{"compound": "tetragonal LiLa2AgO2Se2", "space_group": "P-4m2, no. 115", "method": "r²SCAN+D3(BJ)-ATM", "mean electron mass [electron masses]": 0.34}
{"compound": "Ba3SrZn2As2Sb2", "space_group": "Pm", "method": "MACE-MPA-0 (machine-learned potential)", "transverse speed of sound in a polycrystal [km/s]": 1.374, "elastic Debye temperature [K]": 139.9}
{"compound": "orthorhombic copper metagermanate", "system": "-1.5% uniaxial strain along [010], other dimensions held", "method": "PBEsol+D3(BJ)", "remark": "not the ground state", "largest spin moment on one atom [μB]": 0.584}
{"compound": "hexagonal ordered Sn0.5Si0.5O2", "space_group": "P63, no. 173", "method": "HSE06+BSE", "binding energy of the lowest direct exciton [eV]": 1.663, "energy of the lowest bright exciton [eV]": 3.981, "refractive index at 589 nm with excitons": 1.599}
{"compound": "ZrPbTe", "space_group": "P4/nmm", "method": "DFT-PBEsol", "volume [Å³ per atom]": 25}
{"compound": "Pb3STe2", "space_group": "P-3m1", "method": "hybrid DFT (HSE06)", "computed smallest direct gap [eV]": 1.102}
{"compound": "beta-Sn", "space_group": "I41/amd", "system": "+2% biaxial strain in the (110) plane, other dimensions held", "method": "DFT (LDA)", "density of states within about 0.2 eV of the Fermi level [states/eV per atom]": 0.517, "mean Fermi velocity [10⁵ m/s]": 11.89, "Drude plasma energy (mean over directions) [eV]": 8.911, "resistivity times mean free path, ρλ (mean over directions) [10⁻¹⁶ Ω m²]": 8.625, "energy relative to the unstrained cell [meV/atom]": 8.974, "mean in-plane stress, positive in tension [GPa]": 2.529}
{"compound": "cubic ReO3", "space_group": "Pm-3m", "system": "at 6 GPa", "method": "hybrid DFT (HSE06)", "lowest optical phonon at the zone centre (negative if imaginary) [cm⁻¹]": 389.1}
{"compound": "titanium(IV) oxide(B)", "space_group": "C2/m, no. 12", "method": "PET-OMAD-S (machine-learned potential)", "volume [Å³ per atom]": 12, "experiment": "TiO2 (P42/mnm): volume 10.41 Å³/atom (diffraction)"}
{"compound": "monoclinic Pb4Zn2S3Se3", "space_group": "C2/m, no. 12", "method": "hybrid DFT (HSE06)", "volume [Å³ per atom]": 27}
{"compound": "In2Al5N4As3", "space_group": "Cm", "method": "OFR2", "volume [Å³ per atom]": 16}
{"compound": "α-sodium azide", "method": "hybrid DFT (HSE06)", "computed band gap [eV]": 5.4}
{"compound": "monoclinic Cu2CdSnSe3Te", "space_group": "Cm, no. 8", "method": "DFT-PBEsol", "energy of formation [eV per atom]": -0.3}
{"compound": "orthorhombic K2TlCl3", "space_group": "Immm, no. 71", "system": "+1% biaxial strain in the (100) plane", "method": "DFT (r2SCAN)", "energy relative to the unstrained cell [meV/atom]": 0.655, "mean in-plane stress, positive in tension [GPa]": 0.325}
{"compound": "rhombohedral cesium hexafluoroaurate(V) (CsAuF6)", "space_group": "R-3m, no. 166", "system": "+1% biaxial strain in the (0001) plane", "method": "DFT-PBEsol", "energy relative to the unstrained cell [meV/atom]": 0.309, "mean in-plane stress, positive in tension [GPa]": 0.257}
{"compound": "monoclinic CaMg2Al2N4", "space_group": "Cm, no. 8", "method": "DFT-PBEsol", "remark": "without LO-TO splitting", "top optical phonon [cm⁻¹]": 773}
{"compound": "RbLi2InBr5Cl", "space_group": "P1", "method": "DFT-PBEsol", "shear modulus (Hill average) [GPa]": 6.99, "Young's modulus (Hill average) [GPa]": 17.91, "highest zone-centre vibration of the computed cell [cm⁻¹]": 288.4, "energy of mixing from RbLi2InCl6 and RbLi2InBr6 in the R-3 structure [meV/atom]": 0.909, "Poisson's ratio (Hill average)": 0.281, "longitudinal speed of sound in a polycrystal [km/s]": 2.577}
{"compound": "tetragonal LaLuCu2O2Se2", "space_group": "P4mm, no. 99", "method": "DFT-PBEsol", "remark": "doubtful", "static permittivity": 21}
{"compound": "hexagonal CuZnAs", "space_group": "P63mc, no. 186", "system": "+1.6% biaxial strain in the (11-20) plane", "method": "hybrid DFT (HSE06)", "lowest optical phonon at the zone centre (negative if imaginary) [cm⁻¹]": 39.74}
{"compound": "trigonal HfZrTiO6", "space_group": "P3m1, no. 156", "method": "DD-r²SCANH", "computed smallest direct gap [eV]": 4.781}
{"compound": "trigonal Sn3SeS5", "space_group": "P3m1, no. 156", "system": "+0.75% biaxial strain in the (0001) plane", "method": "HSE06+D3(BJ)", "lowest optical phonon at the zone centre (negative if imaginary) [cm⁻¹]": 26.84}
{"compound": "orthorhombic Zr2Zn3In", "space_group": "Pmm2, no. 25", "method": "hybrid DFT (HSE06)", "density of states within about 0.2 eV of the Fermi level [states/eV per atom]": 0.375, "shear modulus (Hill average) [GPa]": 71.64, "Young's modulus (Hill average) [GPa]": 175.0, "Poisson's ratio (Hill average)": 0.221, "longitudinal speed of sound in a polycrystal [km/s]": 5.205, "transverse speed of sound in a polycrystal [km/s]": 3.114}
{"compound": "orthorhombic B2NP", "space_group": "Pmn21, no. 31", "system": "-1.5% uniaxial strain along [010]", "method": "PBEsol+D3", "computed band gap [eV]": 0.3}
{"compound": "orthorhombic Y2S2Se", "space_group": "Immm, no. 71", "system": "+2.25% shear strain between [010] and [100]", "method": "PBEsol on HSE06 bands+SOC", "electron mobility at 300 K (mean over directions) [cm²/(V s)]": 54.74, "hole mobility at 300 K (mean over directions) [cm²/(V s)]": 31.05}
{"compound": "orthorhombic ordered InAs0.6Sb0.4", "space_group": "Imm2, no. 44", "method": "DFT (LDA)", "remark": "doubtful: it includes the strain energy of another functional's geometry", "energy of formation [eV per atom]": -0.1}
{"compound": "ScTlSe2", "space_group": "P63/mmc", "method": "DFT (r2SCAN)", "remark": "without LO-TO splitting", "top optical phonon [cm⁻¹]": 291}
{"compound": "orthorhombic Ni4CuAgAl2", "space_group": "Cmmm, no. 65", "method": "HISS", "volume [Å³ per atom]": 12}
{"compound": "orthorhombic RbAu2PS4", "space_group": "I222, no. 23", "method": "DFT (r2SCAN)", "volume [Å³ per atom]": 26}
{"compound": "cubic TiFe5", "space_group": "F-43m, no. 216", "system": "at 5 GPa", "method": "DFT (r2SCAN)", "remark": "doubtful", "lowest optical phonon at the zone centre (negative if imaginary) [cm⁻¹]": 158.3}
{"compound": "V4C2As3P", "space_group": "Pm", "method": "BEEF-vdW", "volume [Å³ per atom]": 15}
{"compound": "In2Ga3AsSb4", "space_group": "R3m", "method": "PET-OMat-S+D3(BJ) (machine-learned potential)", "elastic constant C44 [GPa]": 21.54, "Poisson's ratio (Hill average)": 0.286, "Vickers hardness (empirical estimate) [GPa]": 3.636, "longitudinal speed of sound in a polycrystal [km/s]": 3.810, "transverse speed of sound in a polycrystal [km/s]": 2.084, "elastic Debye temperature [K]": 222.7}
{"compound": "rhombohedral InSbO3", "space_group": "R3m, no. 160", "system": "at 1.5 GPa", "method": "DD-PBE0", "computed smallest direct gap [eV]": 5.636}